Computed values

| crystal | space group | system | functional | remark | result | expt. |
|---|---|---|---|---|---|---|
| AlCuAg | P3m1 | at p = 3 GPa | PBEsol | - | theoretical band gap 0.00 eV | - |
| AlInPAs | Pmm2 | - | PBEsol | - | volume 24.0 Å³/atom | - |
| thallium monofluoride | F-43m | - | r²SCAN | doubtful | hole mass (harmonic mean over directions) 1.432 m_e | - |
| HfAl2CdO6 | P-3m1 | -1.5% (0001) biaxial strain | LDA | - | energy relative to the unstrained cell 4.054 meV/atom; mean in-plane stress, positive in tension -3.864 GPa | - |
| orthorhombic nickel monosilicide | Pnma | +1.6% (001) biaxial strain | PBEsol | - | theoretical band gap 0.00 eV | unstrained NiSi (Pnma): band gap 0 eV (a metal, no gap) |
| TaNbS5 | Imma | - | MACE-MPA-0 (machine-learned potential) | - | volume 25.0 Å³/atom | - |
| 3R-MoSSe | - | - | PBE | - | theoretical band gap 0.67 eV | MoSSe (Janus 1H monolayer, P3m1): optical gap 1.75 eV (monolayer, 77 K, photoluminescence) |
| MnPb4As3O13 | R3m | - | PBE+U | - | magnetic moment 0.19 μB/atom | - |
| PbMg2Ca | P4/mmm | in the SrMg2Pb lattice | PBEsol | - | density of states within about 0.2 eV of the Fermi level 0.505 states/eV per atom; mean Fermi velocity 6.692 10⁵ m/s | - |
| Pb2SnTiO6 | I4/m | - | PBE | - | volume 13.2 Å³/atom | - |
| Sn4PbTe5 | I4/mmm | +1% (100) biaxial strain | PBEsol | - | volume 32.0 Å³/atom | - |
| beta-elemental tin | I41/amd | -2% (001) biaxial strain | PBEsol | - | theoretical band gap 0.00 eV | unstrained Sn (I41/amd): band gap 0 eV (a metal, no gap) |
| indium orthophosphate | Pnma | - | LDA | doubtful | hole mass (harmonic mean over directions) 2.113 m_e | - |
| Al2AsSb | P-4m2 | - | PBE | - | lowest optical phonon at the zone centre (negative if imaginary) 80.86 cm⁻¹ | - |
| Sn6Mn3Fe3Sc | P6mm | -0.75% (0001) biaxial strain | PBE | - | spin polarisation near the Fermi level -24.72 %; largest spin moment on one atom 2.453 μB; energy relative to the unstrained cell 1.757 meV/atom; mean in-plane stress, positive in tension -1.773 GPa | - |
| Ga2Hg2Se3Te | P3m1 | in the In2Ga2Se3Te lattice | LDA | - | density of states within about 0.2 eV of the Fermi level 0.399 states/eV per atom | - |
| cubic perovskite SrNbO3 | Pm-3m | - | BLYP | - | volume 13.8 Å³/atom | SrNbO3 (Pnma): volume 13.07 Å³/atom (diffraction) |
| PdCo3Ge4 | Pm | - | PET-OMat-S (machine-learned potential) | - | lowest optical phonon at the zone centre (negative if imaginary) 96.87 cm⁻¹ | - |
| Sn2S3Se | P3m1 | +0.75% (0001) biaxial strain | PBE+D3(BJ) | - | strain normal to the (0001) plane -0.642 % | - |
| ZrHfC2 | R-3m | -3.6% (0001) biaxial strain | r²SCAN | - | density of states within about 0.2 eV of the Fermi level 0.127 states/eV per atom | - |
| Al7Cu4Ni2Co2 | P3m1 | -3.6% (0001) biaxial strain | PBE | doubtful | energy relative to the unstrained cell 34.17 meV/atom | - |
| In3BiO6 | R3 | +2.4% (11-20) biaxial strain | MACE-MPA-0 (machine-learned potential) | - | energy relative to the unstrained cell 8.561 meV/atom; mean in-plane stress, positive in tension 3.958 GPa | - |
| Fe | I4/mmm | -3% biaxial strain in the (100) plane, other dimensions held | PBE | - | magnetic moment 0.00 μB/atom | Fe (bct, I4/mmm): saturation moment per atom 2.2 μB (40 K, 0.8 nm film on MgO(001), Au capped, polarised neutron reflection) |
| MoW3B8 | P3m1 | shear strain of +3.38% between the [11-20] and [1-100] directions | optB86b-vdW | - | density of states within about 0.4 eV of the Fermi level 0.283 states/eV per atom | - |